First-principles data

tin(IV) sulfide (SnS₂) in R3̄m, 3 GPa; r2SCAN; reciprocal of the direction-averaged inverse hole effective mass: 0.636 m_e
TiRuO₄ in C2/m; PBEsol; density of states N(E) averaged over approximately E_F ± 0.4 eV: 0.503 states/eV per atom; near-E_F spin polarization: -45.19 %; largest on-site spin moment: 0.948 Bohr magnetons
SrPtPb in P6̄m2; SCAN+rVV10; density of states N(E) averaged over approximately E_F ± 0.2 eV: 0.520 states/eV per atom; mean magnitude of the group velocity on the Fermi surface: 6.366 10⁵ m/s
RuCoSi in P4/nmm, (001)-plane biaxial strain: +3%, cell clamped out of plane; r2SCAN; density of states N(E) averaged over approximately E_F ± 0.2 eV: 0.814 states/eV per atom; near-E_F spin polarization: 0.33 %; largest on-site spin moment: 1.069 Bohr magnetons
CuScSeTe in R3m; WC; computed band-gap energy: 0.2 eV
CoNi₃Ge₂ in P3m1, lattice fixed to that of PtNi₃Ge₂; PBEsol; average nearest-neighbour interatomic distance: 2.407 Å; average distance from the Co site to its first coordination shell: 2.574 Å
HfNb₂WO₁₀ in P4, 10 GPa; r2SCAN (remark: doubtful); electron effective mass: 2.13 m_e
lead sulphide (PbS) in Cmcm, 8 GPa; rev-vdW-DF2; strong optical absorption onset E_onset at 10 μm⁻¹: 1.569 eV; R at 589 nm: 50.42 %; optical constant n at 589 nm: 5.289; imaginary refractive index (589 nm): 1.765; optical constant n at 193 nm: 1.060; imaginary refractive index (193 nm): 2.202 [measured: PbS (galena, Fm-3m) at ambient pressure: refractive index 4.3 (at 589 nm)]
ordered GaSe₀.₇₅S₀.₂₅ in P6₃mc, uniaxially strained by +1.2% along [11̄00]; HSE06+D3(BJ); computed band-gap energy: 1.9 eV
Cs₂NpI₆ in Fm3̄m; PBEsol+SOC; reciprocal of the direction-averaged inverse hole effective mass: 3.096 m_e; largest on-site spin moment: 2.939 Bohr magnetons; highest atom-resolved orbital moment m_L in absolute value: 3.906 Bohr magnetons
La₂AlGaO₆ in R3̄; r2SCAN; density: 6.884 g/cm³; average nearest-neighbour interatomic distance: 2.021 Å; lattice parameter along the a axis: 5.451 Å; unit-cell parameter c: 13.23 Å; mean bond length between the Ga site and its 6 nearest neighbours: 1.977 Å
vanadium oxyphosphate (VPO₅) in P4₂/mbc; vdW-DF3-opt1 (remark: doubtful); reciprocal of the direction-averaged inverse hole effective mass: 6.195 m_e
Ti8Ru3Pd in P4/mmm; BLYP (remark: doubtful: it includes the strain energy of another functional's geometry); heat of formation: -0.5 eV/atom
CaZrIrAl in F4̄3m; r2SCAN; Poisson's ratio (Voigt–Reuss–Hill average): 0.327; polycrystalline longitudinal elastic wave velocity v_l: 4.913 km s⁻¹; speed of sound (shear waves, polycrystal): 2.490 km s⁻¹; Debye characteristic temperature from elastic data: 316.2 K
CsCuC₂ in P4/mmm; r2SCAN+D3(BJ) (remark: doubtful); reciprocal of the direction-averaged inverse hole effective mass: 0.947 m_e
Rb₂AgCrI₆ in P3̄m1; HSE06; density: 4.324 g/cm³; average nearest-neighbour interatomic distance: 3.008 Å; lattice parameter along the a axis: 8.128 Å; unit-cell parameter c: 7.331 Å; mean bond length between the Ag site and its 6 nearest neighbours: 3.044 Å
Mo3ReS6Te2 in Imm2, +0.75% biaxial strain in the (010) plane; rev-vdW-DF2; density of states N(E) averaged over approximately E_F ± 0.4 eV: 0.307 states/eV per atom; energy relative to the unstrained structure: 1.247 meV atom⁻¹; average of the two in-plane principal stresses (tension taken as positive): 1.414 GPa
TaNi3 in Pm-3m, on the lattice of TaRh3; r2SCAN; net spin moment: 0.2 Bohr magnetons per atom
Cd₄MgHgBe₂Te₈ in Imm2, [001]–[010] shear strain: +1.2%; r2SCAN; reciprocal of the direction-averaged inverse hole effective mass: 0.261 m_e; energy relative to the unstrained structure: 0.337 meV atom⁻¹; stress in shear: 0.289 GPa
CoPd₄Zn in P4/mmm; LDA; density of states N(E) averaged over approximately E_F ± 0.2 eV: 0.754 states/eV per atom; near-E_F spin polarization: -51.51 %; largest on-site spin moment: 1.996 Bohr magnetons; magnetocrystalline anisotropy energy (positive for an easy axis): -0.062 meV atom⁻¹; magnetocrystalline anisotropy energy density (positive for an easy axis): -0.756 MJ/m³; orbital magnetic moment of the most magnetic element: 0.077 Bohr magnetons
CsSrH₃ in Pm3̄m; LAK; heat of formation: -0.5 eV/atom
RbYO2 in R-3m, +3.38% shear strain between [11-20] and [1-100]; HSE06@PBE; computed minimum vertical band gap: 5.410 eV
Ti8CoZn3 in P4/mmm; PBEsol; net spin moment: 0.0 Bohr magnetons per atom
AgCuAuI₂Br₂ in Ama2; r2SCAN; atomic volume: 31 Å^3/atom
B11 TiAu; AM05 (remark: doubtful: it includes the strain energy of another functional's geometry); heat of formation: -0.5 eV/atom
FeCoPI, sheet; r2SCAN (remark: doubtful); work function φ: 3.1 eV
FeCu in P4/mmm; HSE03; net spin moment: 1.5 Bohr magnetons per atom [measured: FeCu (alloy, Fm-3m): saturation moment per atom 1.162 μB (0 K, saturation magnetization)]
SrYMg₄Co₂ in Amm2; MACE-MPA-0 (machine-learned potential); Hill-averaged shear modulus G_H: 21.66 GPa; aggregate Young's modulus Y (VRH): 55.65 GPa; Poisson's ratio (Voigt–Reuss–Hill average): 0.284; polycrystalline longitudinal elastic wave velocity v_l: 4.451 km s⁻¹; speed of sound (shear waves, polycrystal): 2.443 km s⁻¹; Debye characteristic temperature from elastic data: 287.7 K
NpS2 in P4/nmm; WC; density of states N(E) averaged over approximately E_F ± 0.2 eV: 1.849 states/eV per atom; near-E_F spin polarization: 84.38 %; largest on-site spin moment: 3.402 Bohr magnetons
hcp copper, (0001)-plane biaxial strain: +4.5%, cell clamped out of plane; HSE06; computed band-gap energy: 0.0 eV [measured: unstrained Cu (Fm-3m): band gap 0 eV (a metal, no gap)]
ScCrO₄ in Cmcm; PBEsol; net spin moment: 0.2 Bohr magnetons per atom
InGa5P3Sb3 in P3m1; r2SCAN; heat of formation: -0.2 eV/atom